{"compound": "zinc-blende SiSn", "method": "HSE06@PBE", "computed minimum direct energy gap [eV]": 1.007}
{"compound": "GeSc2SeTe3", "space_group": "Imm2", "system": "(010) surface, 11.6 Å film", "method": "DFT-PBEsol", "VBM depth below vacuum [eV]": 4.60}
{"compound": "simple cubic Ge", "space_group": "Pm-3m", "experimental value": "Ge (Fd-3m): volume = 22.64 Å³/atom (298 K, diffraction)", "method": "DFT-r2SCAN", "cell volume per atom [Å³/atom]": 19.2}
{"compound": "Ga5Pd", "space_group": "I4/mcm, #140", "system": "silicon substitutional on gallium (SiGa) (2-fold site), substituted fraction x = 1/20", "method": "DFT-r2SCAN", "substitution energy [eV]": 0.76}
{"compound": "Al3AuCo", "space_group": "P3m1, #156", "method": "DFT-PBE", "electronic density of states near the Fermi level (within about 0.4 eV) [states/eV per atom]": 0.267}
{"compound": "Ta5NbN6", "space_group": "Pmm2", "system": "neutral N vacancy (site 3 of 4), 24-atom cell", "method": "DFT-r2SCAN", "mean outward relaxation of the nearest neighbours around the defect [angstrom]": 0.008, "maximum atomic displacement in the host lattice [angstrom]": 0.027}
{"compound": "AlSe (aluminum monoselenide)", "space_group": "C2/m, #12", "system": "neutral selenium interstitial (Se_i), periodic cell with 36 atoms", "method": "r²SCAN+D3(BJ)", "maximum atomic displacement in the host lattice [angstrom]": 1.145}
{"compound": "Sn3Si2GeC6", "space_group": "Cm, #8", "method": "GW (G₀W₀@PBE)", "computed energy band gap [eV]": 1.55}
{"compound": "Hf2ZnMgO6", "space_group": "R3, #146", "method": "DFT-PBE", "enthalpy of formation [eV/atom]": -3.04}
{"compound": "B20 RuGe", "space_group": "P213, #198", "experimental value": "a = 4.846 Å (FeSi type, x-ray diffraction)", "method": "DFT-PBE", "lattice parameter along the a axis [angstrom]": 4.888, "density [g/cm³]": 9.877, "average distance from each atom to its closest neighbor [angstrom]": 2.469, "closest atom–atom distance [angstrom]": 2.469}
{"compound": "ZrSiO4 (zirconium silicate)", "space_group": "I41/amd, #141", "system": "(110) surface plane, film thickness 4.6 Å", "method": "rigid-ion Morse (force field)", "γ_surf [J/m2]": 2.25}
{"compound": "In2Te3 (indium(III) telluride)", "space_group": "R-3m, #166", "system": "sheet, thickness of 2 layers", "method": "PBEsol+D3(BJ)", "vacuum work function [eV]": 5.23}
{"compound": "Nb2CSn MAX phase", "space_group": "P63/mmc", "system": "neutral Nb vacancy, 32-atom cell, from the pure elements", "method": "DFT-PBEsol", "formation energy E_f [eV]": 3.00}
{"compound": "Ru2Rh", "space_group": "C2/c", "system": "(001) surface, 10.6 Å film", "method": "DFT (LDA)", "electronic density of states near the Fermi level (within about 0.2 eV) [states/eV per atom]": 1.198}
{"compound": "In2Ga2Se3Te", "space_group": "P3m1", "method": "MACE-MPA-0+D3(BJ) (machine-learned potential)", "B0 [GPa]": 29}
{"compound": "Cd3SSeTe", "space_group": "Imm2", "system": "(100) surface, 6.6 Å film", "method": "PBE0@PBE", "electron affinity [eV]": 3.63}